First-principles data

Task: estimate the LDA result for HfSnS2Se2 (Pm).
Answer: average volume per atom 23 Å³ per atom

Q: What does PBEsol give for orthorhombic Ta4Nb4CP7 (Imm2, orthorhombic)?
A: The average volume per atom is 15 Å³ per atom.

Q: What does PET-OMat-S (machine-learned potential) give for tetragonal Fe6Co4NiPd intermetallic (I4/mmm, tetragonal)?
A: The average volume per atom is 12 Å³ per atom.

Q: What does PBEsol give for monoclinic Ga6P3SbAs2 (Pm, monoclinic)?
A: The average volume per atom is 22 Å³ per atom.

Q: What does PBEsol give for CsRbAgSbI6 (P4mm)?
A: The average volume per atom is 42 Å³ per atom.

Task: estimate the MACE-MPA-0 (machine-learned potential) result for orthorhombic Ca2Mg2CdO5 (calcium magnesium cadmium oxide) (Immm, orthorhombic).
Answer: average volume per atom 12 Å³ per atom

Task: estimate the PBE result for Cs2LiSbI6 (Amm2).
Answer: average volume per atom 47 Å³ per atom

Task: estimate the PET-OMat-S (machine-learned potential) result for ferroelectric lithium tantalate.
Answer: average volume per atom 11 Å³ per atom
In the lab, it shows a volume of 10.56 Å³/atom (diffraction).

Q: What does SevenNet-0 (machine-learned potential) give for monoclinic ordered Ge0.4Si0.6 (Cm, monoclinic)?
A: The average volume per atom is 22 Å³ per atom.

Task: estimate the PET-MAD-S 1.6 (machine-learned potential) result for In2GaPAs2 (Cm).
Answer: average volume per atom 26 Å³ per atom

Q: What does GFN1-xTB (tight binding) give for In2Ga3AlP6 (Cm)?
A: The average volume per atom is 23 Å³ per atom.

Task: estimate the CHGNet 0.3.0 (machine-learned potential) result for L10 CoPt (P4/mmm).
Answer: average volume per atom 13 Å³ per atom
As measured, it has a volume of 13.34 Å³/atom (diffraction).

Task: estimate the PET-OMat-S (machine-learned potential) result for orthorhombic TiNbSi4 (titanium niobium silicide) (F222, orthorhombic).
Answer: average volume per atom 14 Å³ per atom

Task: estimate the PBEsol result for half-Heusler ScAuSn (F-43m).
Answer: average volume per atom 22 Å³ per atom
Experiment gives it a volume of 22.04 Å³/atom (diffraction).

Task: estimate the PET-OMAD-S (machine-learned potential) result for cubic ordered LuSe0.75S0.25 (Pm-3m, cubic).
Answer: average volume per atom 21 Å³ per atom

Task: estimate the PET-OMat-S (machine-learned potential) result for orthorhombic Cs2SnBr2I4 (Imm2, orthorhombic).
Answer: average volume per atom 46 Å³ per atom

Q: What does PBEsol give for tetragonal SrPbHf2O6 (strontium lead hafnium oxide) (I-42m, tetragonal)?
A: The average volume per atom is 14 Å³ per atom.

Task: estimate the r2SCAN result for orthorhombic Hf3AlN (hafnium aluminum nitride) (Cmcm, orthorhombic).
Answer: average volume per atom 17 Å³ per atom

Q: What does optB86b-vdW give for tetragonal Cs3TaO8 (cesium tantalum oxide) (I-42m, tetragonal)?
A: The average volume per atom is 19 Å³ per atom.

Task: estimate the PET-MAD-S 1.6 (machine-learned potential) result for cubic ordered Cs0.25Rb0.75F (Pm-3m, cubic).
Answer: average volume per atom 24 Å³ per atom

Q: What does MACE-MPA-0 (machine-learned potential) give for monoclinic PdCo2IrSi8 (palladium cobalt iridium silicide) (P2/m, monoclinic)?
A: The average volume per atom is 14 Å³ per atom.

Task: estimate the PET-OMAD-S (machine-learned potential) result for monoclinic CuSn4AuBi4 intermetallic (C2, monoclinic).
Answer: average volume per atom 26 Å³ per atom

Task: estimate the EAM (force field) result for rhombohedral Mg5Au intermetallic (R32, rhombohedral).
Answer: average volume per atom 21 Å³ per atom

Q: What does MACE-MPA-0+D3(BJ) (machine-learned potential) give for GeSSe (P3m1)?
A: The average volume per atom is 21 Å³ per atom.